First-principles data

| Crystal | Space group | Functional | Remark | Result | measured |
|---|---|---|---|---|---|
| Fe6Ga | R-3m, no. 166 | r²SCAN | - | maximum local magnetic moment 2.77 μB; net magnetization 2.13 T; magnitude of the spin polarisation P at the Fermi energy 22 %; ferromagnetic stabilization energy relative to the lowest competing magnetic order 68 meV per magnetic atom | - |
| LaInSe | P4/nmm, no. 129 | r2SCAN+rVV10 | - | maximum local magnetic moment 0.13 μB; net magnetization 0.00 T; magnitude of the spin polarisation P at the Fermi energy 0.00 % | - |
| Sc9Mg3B12F2 | P31m, no. 157 | r²SCAN | - | maximum local magnetic moment 0.06 μB; net magnetization 0.02 T; magnitude of the spin polarisation P at the Fermi energy 0.00 % | - |
| NaMn2FeO6 | Pnma, no. 62 | PBE0 | - | maximum local magnetic moment 3.98 μB; net magnetization 0.12 T; ferromagnetic stabilization energy relative to the lowest competing magnetic order -46 meV per magnetic atom | - |
| Hf2NbCo3 | R-3m | r²SCAN | - | maximum local magnetic moment 0.97 μB; net magnetization 0.00 T; magnitude of the spin polarisation P at the Fermi energy 0.00 %; ferromagnetic stabilization energy relative to the lowest competing magnetic order -10 meV per magnetic atom | - |
| MnV2O4 | Fd-3m, no. 227 | SCAN | the magnetic order is undecided | maximum local magnetic moment 3.88 μB; net magnetization 0.46 T | ordered moment = 4.2 μB (for Mn, roughly, at 5 K, by neutron diffraction, on a powder), saturation moment per atom = 0.3 μB (spinel, 4.2 K) |
| Ni43Au14BeSi | P3 | r²SCAN | the magnetic order is undecided | maximum local magnetic moment 0.81 μB; net magnetization 0.47 T; magnitude of the spin polarisation P at the Fermi energy 64 %; ferromagnetic stabilization energy relative to the lowest competing magnetic order 0.0 meV per magnetic atom | - |
| LaO(O2) | P-4m2, no. 115 | r²SCAN | - | maximum local magnetic moment 0.30 μB; net magnetization 0.00 T; ferromagnetic stabilization energy relative to the lowest competing magnetic order -1.1 meV per magnetic atom | - |
| Mn2FeRh2Pd2Pb | Pmmn, no. 59 | r²SCAN | - | maximum local magnetic moment 4.10 μB; net magnetization 0.00 T; magnitude of the spin polarisation P at the Fermi energy 0.00 %; ferromagnetic stabilization energy relative to the lowest competing magnetic order -8 meV per magnetic atom | - |
| Ni5Pt3O12 | R-3 | r²SCAN | - | maximum local magnetic moment 1.59 μB; net magnetization 0.00 T; ferromagnetic stabilization energy relative to the lowest competing magnetic order -9 meV per magnetic atom | - |
| Ti6V2C3N4 | I4/mmm, no. 139 | r²SCAN | - | maximum local magnetic moment 1.21 μB; net magnetization 0.00 T; magnitude of the spin polarisation P at the Fermi energy 0.00 %; ferromagnetic stabilization energy relative to the lowest competing magnetic order -131 meV per magnetic atom | - |
| BaLaCuTiO6 | P4/mmm, no. 123 | r2SCANh | - | maximum local magnetic moment 0.87 μB; net magnetization 0.00 T | - |